First-principles data

formula  space group  system  functional  remark  result  measured
4H-SiC  -  -0.5% biaxial strain in the (0001) plane  DFT-LDA  -  calculated band-gap energy 2.2 eV  unstrained SiC (4H, P63mc): band gap 3.2 eV (300 K)
MnFePd₃Ni₃  P-4m2  +0.5% biaxial strain in the (001) plane  PET-OMat-S (machine-learned potential)  -  atomic volume 13 Å^3/atom  -
AlW₃  Fm-3m  -  LAK  doubtful  average Fermi velocity 4.440 10⁵ m/s  -
Cr₃CoS₄Br₄  -  2D sheet  GGA-PBEsol  -  calculated band-gap energy 0.0 eV  -
Pd₃Au  Pm-3m  on the lattice of Cu3Au  GGA-PBEsol  without LO-TO splitting  highest-frequency Γ mode without LO–TO splitting 305 cm⁻¹  -
BaNi2As2  C2/m  +1.2% biaxial strain in the (001) plane  GGA-PBE  -  density of states within about 0.2 eV of the Fermi energy 0.724 states/eV per atom  -
Sr₂RuZrO₆  I4/m  -  GGA-PBEsol  -  theoretical density 6.002 g/cc; average nearest-neighbour interatomic distance 2.111 Å; lattice parameter a 5.636 Å; cell parameter along the c axis 8.075 Å; ⟨d_NN⟩ (Zr site, 6-fold coordination) 2.065 Å  -
SrGa₂  P6/mmm  -1.5% uniaxial strain along [1-100]  optB88-vdW  -  calculated band-gap energy 0.0 eV  -
Sc₅Al₃N₈  R-3m  at 12 GPa  DFT-LDA  -  calculated band-gap energy 0.2 eV  -
Hf₃Ti₂N₅  R-3m  +2% uniaxial strain along [0001], other dimensions held  rev-vdW-DF2  -  density of states within about 0.2 eV of the Fermi energy 0.369 states/eV per atom  -
TaVC₂  P4/mmm  -  WC  -  density of states within about 0.2 eV of the Fermi energy 0.499 states/eV per atom; average Fermi velocity 5.234 10⁵ m/s  -
CdSiO₃  R32  -  MACE-MPA-0 (machine-learned potential)  -  atomic volume 10 Å^3/atom  CdSiO3 (P21/c): volume 12.62 Å³/atom (293 K, diffraction)
AlBN2  R3  -  PBE+D3(BJ)  -  atomic volume 11 Å^3/atom  -
Zn3PbTe4  P63mc  -  r²SCAN  -  conduction-band effective mass 0.18 m_0  -
WSiC₂  P3m1  -  GGA-PBEsol  -  density of states within about 0.2 eV of the Fermi energy 0.334 states/eV per atom; G_VRH 93.84 GPa; modulus of elasticity (Hill average) 249.1 GPa; C11 401.3 GPa; C12 132.1 GPa; C13 149.2 GPa  -
Ru₂RhNi  P3m1  -  GGA-PBEsol  -  density of states within about 0.2 eV of the Fermi energy 1.246 states/eV per atom  -
Sr₂ZrSnO₆  Amm2  -  rigid-ion Morse (force field)  -  min. optical phonon freq. at Γ (imag. as negative) 81.06 cm⁻¹  -
In2GeSiO7  Cm  -  MACE-MPA-0 (machine-learned potential)  -  atomic volume 13 Å^3/atom  -
Mg2Zn3Te5  Imm2  -  GGA-PBEsol  -  E_form -0.6 eV/atom  -
Li₄PCl  R-3m  -4.5% biaxial strain in the (0001) plane, other dimensions held  HSE06@PBE  -  calculated minimum vertical band gap 1.391 eV  -
α-SnO  -  +1.5% biaxial strain in the (001) plane  PBE+D3(BJ)  -  strain perpendicular to the (001) plane -1.036 %  -
orthorhombic NiGe  Pnma  +2% biaxial strain in the (001) plane  SevenNet-0 (machine-learned potential)  -  strain energy E_s 4.019 meV atom⁻¹; average in-plane stress (tensile positive) 2.483 GPa  -
La₂ScTiO₆  P4/mmm  at 6 GPa  GGA-PBE  -  total magnetic moment per atom 0.0 μB/atom  -
Mg2Zn3O5  Imm2  -  PBE+D3(BJ)  -  conduction-band effective mass 0.25 m_0  -